{"formula": "rhombohedral Hf8C5", "sg": "R-3m", "case": "at the lattice parameters of Ti8C5", "xc": "PBEsol", "density of states within about 0.4 eV of the Fermi level [states/eV per atom]": 0.359}
{"formula": "orthorhombic Mo3WSi8", "sg": "Immm", "xc": "LDA", "density of states within about 0.4 eV of the Fermi level [states/eV per atom]": 0.129}
{"formula": "Nb3MoS4Se4", "sg": "Pm", "xc": "optB88-vdW", "remark": "doubtful", "density of states within about 0.4 eV of the Fermi level [states/eV per atom]": 0.584}
{"formula": "trigonal ReSTe", "sg": "P3m1", "xc": "PBE+D3(BJ)", "density of states within about 0.4 eV of the Fermi level [states/eV per atom]": 0.709}
{"formula": "HfNb3O8", "sg": "Immm", "xc": "rSCAN", "density of states within about 0.4 eV of the Fermi level [states/eV per atom]": 0.439}
{"formula": "monoclinic HfTaTiVSi8", "sg": "Cm", "case": "+1% uniaxial strain parallel to [010]", "xc": "PBE", "density of states within about 0.4 eV of the Fermi level [states/eV per atom]": 0.454}
{"formula": "LiPdGaCl6", "sg": "P-31c", "xc": "PBEsol", "density of states within about 0.4 eV of the Fermi level [states/eV per atom]": 0.483}
{"formula": "cubic Zn3O4", "sg": "Fd-3m", "case": "at the lattice parameters of Mn3O4", "xc": "PBEsol", "density of states within about 0.4 eV of the Fermi level [states/eV per atom]": 0.806}
{"formula": "trigonal InBNAs", "sg": "P3m1", "xc": "rev-vdW-DF2", "remark": "doubtful: the cell's symmetry or starting geometry may have kept it from a lower structure", "density of states within about 0.4 eV of the Fermi level [states/eV per atom]": 0.253}
{"formula": "tetragonal Sr2TiRuO6", "sg": "P4/mcc", "xc": "PBEsol", "density of states within about 0.4 eV of the Fermi level [states/eV per atom]": 0.370}
{"formula": "hexagonal Au2CuSn3", "sg": "P6_3/mcm", "case": "under biaxial strain of +3% in the (0001) plane", "xc": "PBEsol", "density of states within about 0.4 eV of the Fermi level [states/eV per atom]": 0.376, "energy relative to the unstrained cell [meV/atom]": 18.68, "mean in-plane stress, positive in tension [GPa]": 4.593}
{"formula": "tetragonal MnFe6Co", "sg": "P4/mmm", "case": "ordering with P4/mmm symmetry, 0% of pairs unlike", "xc": "revPBE", "density of states within about 0.4 eV of the Fermi level [states/eV per atom]": 0.866, "spin polarisation near the Fermi level [%]": 26.74, "largest spin moment on one atom [μB]": 2.371}
{"formula": "TaNbMo2Ni12", "sg": "Pmm2", "case": "-0.75% biaxial strain in the (001) plane", "xc": "LDA", "density of states within about 0.4 eV of the Fermi level [states/eV per atom]": 0.670, "energy relative to the unstrained cell [meV/atom]": 1.896, "mean in-plane stress, positive in tension [GPa]": -3.425}
{"formula": "hexagonal MgMn6Sn6", "sg": "P6/mmm", "case": "↑↓↑↓ spin stacking of (0001) planes", "expt.": "MgMn6Sn6 (P6/mmm): ordered moment 2.32 μB (powder, for Mn, 2 K, neutron diffraction)", "xc": "r2SCAN", "density of states within about 0.4 eV of the Fermi level [states/eV per atom]": 0.709, "largest spin moment on one atom [μB]": 3.410, "energy relative to the ferromagnetic start [meV per Mn atom]": 42.29}
{"formula": "pyrite IrS2", "xc": "PBEsol", "density of states within about 0.4 eV of the Fermi level [states/eV per atom]": 0.662}
{"formula": "TaNb3S8", "sg": "P2/m", "xc": "PBEsol", "density of states within about 0.4 eV of the Fermi level [states/eV per atom]": 0.554}
{"formula": "orthorhombic TaSbSe5", "sg": "Cmcm", "xc": "PBE", "density of states within about 0.4 eV of the Fermi level [states/eV per atom]": 0.350}
{"formula": "rhombohedral CoNi4Si10", "sg": "R-3m", "xc": "PBE", "density of states within about 0.4 eV of the Fermi level [states/eV per atom]": 0.245}
{"formula": "trigonal Ti3Nb3Al2C4", "sg": "P-3m1", "case": "under biaxial strain of -1% in the (0001) plane", "xc": "PBE", "density of states within about 0.4 eV of the Fermi level [states/eV per atom]": 0.309}
{"formula": "orthorhombic Ti5TaO10", "sg": "Amm2", "xc": "LDA", "density of states within about 0.4 eV of the Fermi level [states/eV per atom]": 0.486}
{"formula": "spinel CuV2S4", "case": "pressure: 1.5 GPa", "xc": "PBEsol", "density of states within about 0.4 eV of the Fermi level [states/eV per atom]": 0.824, "spin polarisation near the Fermi level [%]": 59.66, "largest spin moment on one atom [μB]": 1.241}
{"formula": "orthorhombic Nb2WMoSe8", "sg": "Pmm2", "case": "under biaxial strain of -0.5% in the (010) plane", "xc": "r2SCAN+D3(BJ)", "density of states within about 0.4 eV of the Fermi level [states/eV per atom]": 0.472}
{"formula": "orthorhombic Li4MoFe3P4", "sg": "Amm2", "xc": "PBE", "density of states within about 0.4 eV of the Fermi level [states/eV per atom]": 0.494, "spin polarisation near the Fermi level [%]": -29.73, "largest spin moment on one atom [μB]": 1.380}
{"formula": "hexagonal Ti2V2AlN3", "sg": "P6_3mc", "xc": "PBEsol", "density of states within about 0.4 eV of the Fermi level [states/eV per atom]": 0.560}
{"formula": "monoclinic AlBP2", "sg": "C2/m", "xc": "r2SCAN", "density of states within about 0.4 eV of the Fermi level [states/eV per atom]": 0.079}
{"formula": "tetragonal Ni9Sn2Sb", "sg": "I4/mmm", "case": "-3% uniaxial strain parallel to [100]", "xc": "PBE", "remark": "doubtful: the average over energy may be far from the value at the Fermi level itself, and can even change the other way", "density of states within about 0.4 eV of the Fermi level [states/eV per atom]": 0.860}
{"formula": "monoclinic WNb2VO8", "sg": "Pm", "case": "+3% uniaxial deformation along [100], cell otherwise fixed", "xc": "PBEsol", "remark": "doubtful", "density of states within about 0.4 eV of the Fermi level [states/eV per atom]": 0.464, "largest spin moment on one atom [μB]": 1.276, "energy relative to the unstrained cell [meV/atom]": 10.40}
{"formula": "trigonal In2PI", "sg": "P3m1", "case": "under biaxial strain of +0.8% in the (0001) plane", "xc": "PBE+D3(BJ)", "density of states within about 0.4 eV of the Fermi level [states/eV per atom]": 0.211, "energy relative to the unstrained cell [meV/atom]": 0.806, "mean in-plane stress, positive in tension [GPa]": 0.578}
{"formula": "NiCu7In4", "sg": "P-3m1", "case": "at 12 GPa", "xc": "PBEsol", "density of states within about 0.4 eV of the Fermi level [states/eV per atom]": 0.246}
{"formula": "tetragonal TaBi2SbO10", "sg": "P4mm", "case": "pressure: 4.5 GPa", "xc": "PBE", "density of states within about 0.4 eV of the Fermi level [states/eV per atom]": 0.186}
{"formula": "orthorhombic TaNbN2", "sg": "Pmm2", "xc": "LDA", "density of states within about 0.4 eV of the Fermi level [states/eV per atom]": 0.098}
{"formula": "hexagonal Mg2Co", "sg": "P6_222", "xc": "LDA", "density of states within about 0.4 eV of the Fermi level [states/eV per atom]": 0.729, "spin polarisation near the Fermi level [%]": -36.55, "largest spin moment on one atom [μB]": 0.974}